At the mBEEF level, the (11-20) surface plane of MgCdSSe (space group P3m1) (film thickness 10.4 Å) shows an electron affinity (EA) of 3.7 eV. At the PBEsol+D3(BJ) level, a nanosheet of SiBiTe3 shows an electron affinity (EA) of 4.1 eV. According to DFT-LDA, the (010) surface plane of SnSi6C (space group Cm) (film thickness 3.6 Å) has an electron affinity (EA) of 4.4 eV. According to DFT (PBEsol), the (100) surface of Zr2PtSi2 (space group P4/mbm) (6.3 Å film) has an electron affinity (EA) of 3.7 eV. At the r2SCAN meta-GGA level, the (110) surface of Pd3Zn2O8 (space group C2/m) (10.0 Å film) shows an electron affinity (EA) of 6.3 eV. According to HISS, the (010) surface plane of BaAu2SnS4 (space group I222) (film thickness 7.7 Å) has an electron affinity (EA) of 3.8 eV. Experimentally, GeS (Pnma) has an electron affinity of 4.11 eV (photoemission ionisation energy minus band gap). According to PBE0@PBE, a sheet of orthorhombic GeS (space group Pnma) (1 layer) has an electron affinity (EA) of 2.8 eV. According to DFT-LDA, the (100) surface plane of TlSe-type In0.5Ga0.5Te (space group I4/mcm) (film thickness 16.5 Å) has an electron affinity (EA) of 5.0 eV. At the MS1 level, a nanosheet of InSnCrF6 (space group P3) (N = 2 layers) (remark: doubtful) shows an electron affinity (EA) of 6.7 eV. At the DFT-LDA level, a sheet of SnAt2 (space group P63mc) (1 layer) shows an electron affinity (EA) of 4.2 eV. According to HSE06 hybrid DFT, the (010) surface plane of PbFe2HfO6 (space group Pmn21) (film thickness 11.1 Å) (remark: not the ground state) has an electron affinity (EA) of 3.9 eV. At the HSE06 hybrid DFT level, the (010) surface plane of In2Al3P3As2 (space group Cm) (film thickness 6.1 Å) shows an electron affinity (EA) of 4.7 eV. According to DFT (PBEsol), the (100) surface plane of CaGa2SiN4 (space group I-42m) (film thickness 12.3 Å) has an electron affinity (EA) of 4.9 eV. According to r2SCAN meta-GGA, the (110) surface plane of CaBiO2I (space group Cmcm) (film thickness 5.2 Å) has an electron affinity (EA) of 1.8 eV. At the BEEF-vdW level, the (11-20) surface of LuBiO3 (space group R3c) (11.8 Å film) shows an electron affinity (EA) of 3.3 eV. According to r2SCAN meta-GGA, the (110) surface of half-Heusler TiRhSb (space group F-43m) (8.6 Å film) has an electron affinity (EA) of 4.1 eV.